Benchmark for BaVAs2O8 (P21/c)

Volume
- calculated, r2SCAN+U: 14.21 Å³/atom
- lab: 13.99 Å³/atom (diffraction)